First-principles data

chalcopyrite AgAlSe2 (I-42d); PBEsol; volume per atom 24 Å^3/atom; vs experiment: volume = 23.83 Å³/atom (diffraction)
rock-salt ScAs; r2SCAN; volume per atom 21 Å^3/atom; vs experiment: volume = 20.39 Å³/atom (diffraction)
fluorite-type LuH2 (Fm-3m); MS2; volume per atom 10 Å^3/atom; vs experiment: volume = 10.62 Å³/atom (diffraction)
face-centered cubic Pt, (001) biaxial strain, ε = +3%; GFN1-xTB (tight binding); volume per atom 17 Å^3/atom; vs experiment: unstrained Pt (Fm-3m): volume = 15.09 Å³/atom (diffraction)